When AsBiGa3P (Imm2, No. 44) is calculated with MS-PBEl, the average volume per atom is 25.1 Å³ per atom.

We ran DFT (PBEsol) on ScZnInO4 (Imma) and found that its electron effective mass m* is 0.28 m_e.

When Bi2O6PbZr (R3, No. 146) is calculated with MACE-MPA-0 (machine-learned potential) (remark: without LO-TO splitting), the top zone-centre optical mode is 551 cm⁻¹.

We ran DFT (PBEsol) on BiCuSn (F-43m, No. 216) (P = 3 GPa) (remark: without LO-TO splitting) and found that its top zone-centre optical mode is 125 cm⁻¹.

As measured, Si (Fd-3m) has a volume of 20.02 Å³/atom (diffraction). When open-framework elemental silicon (Si24) is calculated with PET-OMat-S (machine-learned potential), the average volume per atom is 22.0 Å³ per atom.

We ran PET-MAD-S 1.6 (machine-learned potential) on CrTi2 (Cmcm, No. 63) (remark: without LO-TO splitting) and found that its top zone-centre optical mode is 272 cm⁻¹.

We ran r2SCAN meta-GGA on ordered Rb0.5K0.5TlBr0.5Cl1.5 (Pm, No. 6) and found that its a is 7.986 Å, its unit-cell parameter b is 4.601 Å, its cell length c is 8.008 Å, its ρ is 4.310 g/cc, its mean nearest-neighbour (NN) spacing is 3.214 Å and its β (conventional cell) is 109.6 degrees.

When MgS3Zn2 (Cmc21, No. 36) is calculated with r2SCAN meta-GGA, the a is 11.64 Å, the unit-cell parameter b is 6.722 Å, the cell length c is 6.318 Å, the ρ is 3.375 g/cc and the mean nearest-neighbour (NN) spacing is 2.356 Å.

We ran SCAN0 on Mg2GeSiP4 (I-4) and found that its calculated bandgap is 2.89 eV.

When LaNi2Ge2 (I4/mmm) is calculated with r2SCAN+rVV10+SOC, the mean density of states in a window of roughly ±0.2 eV centred on EF is 0.772 states/eV per atom.

When Br6CsLi4Rb (C2/m, No. 12) is calculated with DFT (PBEsol) (remark: without LO-TO splitting), the top zone-centre optical mode is 327 cm⁻¹.

We ran r2SCAN meta-GGA on AlTa2Zn (Amm2, No. 38) (+2% (001) biaxial strain) and found that its a is 4.194 Å, its unit-cell parameter b is 3.039 Å, its cell length c is 10.42 Å, its ρ is 11.35 g/cc, its mean nearest-neighbour (NN) spacing is 2.624 Å and its minimum first-shell coordination distance d_min of Ta is 2.721 Å.

When MgO4Ti2 spinel (Fd-3m, No. 227) (+3% (110) biaxial strain) is calculated with r2SCAN meta-GGA, the mean density of states in a window of roughly ±0.4 eV centred on EF is 0.630 states/eV per atom, the elastic strain energy is 16.17 meV atom⁻¹ and the average in-plane stress (tensile positive) is 7.941 GPa.

When ordered MgP0.5Sb1.5 (Cmc21, No. 36) is calculated with MACE-MPA-0 (machine-learned potential), the average volume per atom is 31.4 Å³ per atom.

We ran DFT (PBEsol) on germanium disulphide (I-42d, No. 122) (+1.2% strain applied along the [110] axis) (remark: without LO-TO splitting) and found that its top zone-centre optical mode is 397 cm⁻¹.

We ran vdW-DF3-opt2 on ordered Hg0.75Zn0.25Te (R3m, No. 160) and found that its average volume per atom is 34.0 Å³ per atom.

We ran r2SCAN meta-GGA on Ni3Pd (Pm-3m, No. 221) (at the lattice parameters of Ni3Fe) and found that its wavenumber of the lowest-lying optical phonon at the Brillouin zone centre (negative if imaginary) is 193.6 cm⁻¹.

We ran RS-DDH on AlBGaInP4 (Pm, No. 6) (uniaxial [001] strain of -3.6%, laterally clamped) and found that its calculated bandgap is 1.19 eV.

We ran r2SCAN+D4 on MgCd3Se2Te2 (Amm2) and found that its average volume per atom is 31.0 Å³ per atom.

We ran r2SCAN meta-GGA on AlZn3 (R-3m) (+3% biaxial strain in the (0001) plane) and found that its a is 5.751 Å, its cell length c is 6.356 Å, its ρ is 6.105 g/cc, its mean nearest-neighbour (NN) spacing is 2.692 Å, its minimum first-shell coordination distance d_min of Zn is 2.692 Å and its longest Zn–neighbour distance in the first coordination sphere is 2.876 Å.

When AuInTe4 (C2/m, No. 12) (-3% (001) biaxial strain) is calculated with PET-OMat-S (machine-learned potential), the average volume per atom is 30.4 Å³ per atom.

We ran r2SCAN meta-GGA on RhTaZr2 (Cmmm, No. 65) and found that its average volume per atom is 18.9 Å³ per atom.

When AgMnO2 (C2/m, No. 12) is calculated with WC (remark: not the ground state), the magnetization M is 0.99 μ_B/atom.

When Ir5Tl (Cmmm, No. 65) is calculated with HSE06 hybrid DFT, the mean density of states in a window of roughly ±0.2 eV centred on EF is 0.688 states/eV per atom.

When ordered Hf0.75Ti0.25N (Pmm2, No. 25) is calculated with HSE06 hybrid DFT (remark: doubtful: it includes the strain energy of another functional's geometry), the E_f is -1.72 eV/atom.

When Ti3Mn (Immm) is calculated with HSE06 hybrid DFT, the calculated bandgap is 0.00 eV.

When Ge4Mg3Sr5 (P-43m, No. 215) is calculated with PET-OMAD-S (machine-learned potential), the polycrystalline transverse sound velocity is 1.776 km s⁻¹ and the elastic Debye temperature θD is 190.5 K.

We ran OFR2 on BGaTi (P-6m2, No. 187) (+1% (0001) biaxial strain) and found that its average volume per atom is 12.2 Å³ per atom.

When NbO6Sr2Zr (Pm, No. 6) (at the lattice parameters of Sr2ZrTiO6) is calculated with vdW-DF3-opt2, the mean density of states in a window of roughly ±0.2 eV centred on EF is 0.326 states/eV per atom.

When CeO4Sn (P4/mmm, No. 123) is calculated with HSE06 hybrid DFT, the ρ is 7.430 g/cc, the mean nearest-neighbour (NN) spacing is 2.244 Å, the mean bond length at the Ce site for 8-fold coordination is 2.314 Å and the mean bond length at the Sn site for 8-fold coordination is 2.230 Å.

When delafossite CoO2Pd (R-3m, No. 166) (applied [11-20]–[1-100] shear of +2.4%) is calculated with HSE06 hybrid DFT, the mean density of states in a window of roughly ±0.2 eV centred on EF is 0.078 states/eV per atom.

When InS3Sb (C2/m, No. 12) (+1% (100) biaxial strain) is calculated with r2SCAN+D3(BJ), the wavenumber of the lowest-lying optical phonon at the Brillouin zone centre (negative if imaginary) is -36.89 cm⁻¹.